Simulation summary

[PBEsol] Ni3In2Bi2 (C2/m), (001) facet, thickness t = 15.4 Å: density of states within about 0.2 eV of the Fermi level = 0.502 states/eV per atom
[PBEsol] Sc2GaAlS6 (Cm): mean electron mass = 0.58 m_e
[r2SCAN] tetragonal YC2 (I4/mmm), V(C)^{×} defect, calculated in a cell of 24 atoms: mean outward shift of the defect site's first shell of neighbours = -0.504 Å, largest shift of a host atom = 0.504 Å
[PBEsol] B27 TiSi: lattice constant a = 6.454 Å, lattice constant b = 3.621 Å, lattice constant c = 4.964 Å; vs measured: a = 6.55, b = 3.64, c = 4.99 Å (published cell of synthetic TiSi, on the paper's own axes)
[PBEsol] wurtzite-stannite Cu2CdGeS4, Br(S) defect (site 2 of 3), doped with 6.25% bromine: lattice constant a = 7.648 Å, lattice constant b = 6.519 Å, lattice constant c = 6.347 Å, mean distance from the doped site to its 4 nearest neighbours = 2.626 Å, change in volume per atom = 2.242 %
[PBE] L10 NiFe (P4/mmm), (101) surface, 8.2 Å film: surface energy = 2.2 J/m2
[PBEsol] tetragonal PbTiO3 (P4mm), Cl(O) defect (next to 1 Ti), substitution level 1/18 (remark: doubtful: the moment doesn't fit the electron count, so bands are partly filled on this k-mesh): net spin moment of the cell = 0.739 μB, largest spin moment on one atom = 0.200 μB
[HSE06@PBE] ordered Hf0.5Zr0.5O2 (I-4m2), (100) facet, thickness t = 4.0 Å: electron affinity = 2.3 eV
[PBEsol] Ta2AgCu3 (P3m1), Cu(Ag)^{×} defect, calculated in a cell of 24 atoms: density of states within about 0.4 eV of the Fermi level = 0.565 states/eV per atom
[PBEsol] ordered In0.25Ga0.75N (Cm): shortest distance between two atoms = 1.921 Å
[PBE] ordered InAs0.75P0.25 (P-43m), Si(P) defect, substitution level 1/4: lattice constant a = 6.142 Å, mean distance from the doped site to its 4 nearest neighbours = 2.607 Å, change in volume per atom = 0.401 %
[PET-MAD-S 1.6 (machine-learned potential)] Ga2AlAs3 (P3m1), neutral Al vacancy (site 1 of 2), 36-atom cell, from the pure elements: defect formation energy = 4.3 eV
[PBEsol] Ga2InN3 (P-3m1): lattice constant a = 3.087 Å, lattice constant c = 7.601 Å, density = 7.843 g/cm³, mean distance to the nearest neighbour = 2.160 Å, shortest distance between two atoms = 2.132 Å
[PBEsol] pyrite-type OsS2, N(S) defect, substitution level 1/32: substitution energy = 3.3 eV
[SevenNet-l3i5 (machine-learned potential)] Ga5P4As (Cm) (remark: without LO-TO splitting): top optical phonon = 330 cm-1
[PBE] InP3 (R-3m), V(In)^{×} defect, calculated in a cell of 32 atoms: mean outward shift of the defect site's first shell of neighbours = 0.080 Å, largest shift of a host atom = 0.174 Å